Calculated properties

We ran r2SCAN on rock-salt ClCs (Fm-3m, #225) and found that its volume is 43 Å³ per atom. As measured, it has a volume of 43.24 Å³/atom (diffraction).